[r2SCAN+SOC] BaMg2LaCo (P4/mmm): D(E) averaged from about 0.4 eV below to about 0.4 eV above EF = 0.680 states/eV per atom
[EAM (force field)] TaTiPtAl3 (P6_3mc) (remark: doubtful: it relaxed to a cell whose proportions differ from the given one's by over 8%): B0 = 117 GPa
[DFT (r2SCAN)] (110) Ag2ClBr surface (I-42d), 4.2 Å thick film: computed lowest direct bandgap = 2.623 eV
[DFT (r2SCAN)] Ru4NiGe5 (C2/m): D(E) averaged from about 0.4 eV below to about 0.4 eV above EF = 0.519 states/eV per atom
[DFT (r2SCAN)] Y2PtZn5 (P21/m): cell length a = 4.130 Å, lattice parameter b = 8.897 Å, cell length c = 8.272 Å
[DFT (PBEsol)] Ba2LaTaO6 (R-3): cell length a = 6.122 Å, cell length c = 14.65 Å
[hybrid DFT (HSE06)] BaSrBiF2 (I4mm) (remark: doubtful: it includes the strain energy of another functional's geometry): ΔEf = -2.8 eV per atom
[hybrid DFT (HSE06)] Al2SbBi (I-42d): computed bandgap energy = 1.2 eV
[DFT (r2SCAN)] In2Te (Cmcm), (100) surface, 6.5 Å film: average nearest-neighbor distance = 2.976 Å, distance between the top and bottom atomic planes of the slab = 4.489 Å, shortest interatomic distance d_min = 2.903 Å
[PBEsol+SOC] Sr2MgRhO6 (R-3) (remark: not the ground state): D(E) averaged from about 0.4 eV below to about 0.4 eV above EF = 0.506 states/eV per atom, largest single-site spin moment (m_max) = 0.965 μB, maximum absolute m_orb over all atomic sites = 0.008 μB
[CAM-B3LYP] BaCa2MgSnSiO8 (P3): computed bandgap energy = 8.3 eV
[DFT (r2SCAN)] VTaO4 (P2/c), neutral interstitial O (O_i), 24-atom supercell, elemental reference states: formation energy = 1.1 eV
[HSE06+D3(BJ)] Mo4SSe6Te (Pm), neutral Mo vacancy (site 4 of 4), 24-atom cell (remark: doubtful: the cell, or its vacuum, may be too small for this result): computed maximum gap around the Fermi energy = 0.261 eV, computed E_gap (HOMO-LUMO) = 0.261 eV
[hybrid DFT (HSE06)] Cs2CdSnCl6 (Fm-3m), I substituting for Cl, 1 in 18: computed maximum gap around the Fermi energy = 2.526 eV, computed E_gap (HOMO-LUMO) = 2.526 eV
[PET-OMat-S (machine-learned potential)] Ni15Sn4Sb (P4/mmm): ΔEf = -0.2 eV per atom
[hybrid DFT (HSE06)] BaSnS3 (Pnma), (001) surface, 14.5 Å film: computed bandgap energy = 1.9 eV
[hybrid DFT (HSE06)] YPt2Ge (P6_3/mmc), neutral missing Pt atom (v_Pt), 32-atom supercell, elemental reference states (remark: doubtful: it includes the strain energy of another functional's geometry): formation energy = 1.8 eV
[hybrid DFT (HSE06)] (110) TaSe4 surface (P4/mcc), 8.3 Å thick film: work function φ = 4.1 eV
[DFT (r2SCAN)] LaAg2Si2 (I4/mmm): average volume per atom = 20 Å3/atom; vs experiment: volume = 19.63 Å³/atom (diffraction)
[DFT (r2SCAN)] Zr2AgAl (P4/mmm), neutral interstitial Al (Al_i), 32-atom host supercell: D(E) averaged from about 0.4 eV below to about 0.4 eV above EF = 0.683 states/eV per atom
[hybrid DFT (HSE06)] HfTi3V6Mo4 (Cm): D(E) averaged from about 0.4 eV below to about 0.4 eV above EF = 0.900 states/eV per atom
[DFT (PBEsol)] K2NaCoN6O12 (Fm-3), neutral Co on the N site (Co_N), 44-atom host supercell: total spin magnetic moment of the cell = 2 μB, largest single-site spin moment (m_max) = 1.284 μB
[GW (G0W0 from r2SCAN)] In3AlP3Sb (Pm), neutral Al on the Sb site (Al_Sb), 32-atom host supercell (remark: doubtful: the k-points may have missed a band edge, or a crossing of bands): computed maximum gap around the Fermi energy = 0.522 eV, computed E_gap (HOMO-LUMO) = 0.522 eV
[DFT (r2SCAN)] ZrNb2N3 (R32), neutral missing Zr atom (v_Zr), 48-atom supercell, elemental reference states: formation energy = 2.8 eV
[DFT (PBEsol)] strontium hexafluorotitanate (SrTiF6) (Fm-3m) (remark: doubtful): hole effective mass (harmonic mean over directions) = 6.208 m0
[hybrid DFT (HSE06)] (110) ScPt5Zn4 surface (P4/mmm), 4.1 Å thick film: D(E) averaged from about 0.2 eV below to about 0.2 eV above EF = 0.314 states/eV per atom
[BEEF-vdW] Co2Pt2Rh3 (Cm): total magnetic moment per atom = 0.6 μB per atom
[DFT (PBEsol)] SrCaCdP2 (Cmc2_1): average volume per atom = 24 Å3/atom
[DFT (PBEsol)] Zr6BiSb (Pm-3), Ag dopant on a Bi site (Ag_Bi), sublattice concentration 1/4: substitution energy E_sub = 0.8 eV
[DFT (PBEsol)] Gd2CoAl4Ge2 (I4/mmm): total magnetic moment per atom = 1.6 μB per atom
[PET-OMAD-S+D3(BJ) (machine-learned potential)] LuH2Br (R-3m): elastic constant C44 = 16.04 GPa, Poisson's ratio νH in the Hill approximation = 0.284
[HSE03] PbRuTeO6 (P312): total magnetic moment per atom = 0.2 μB per atom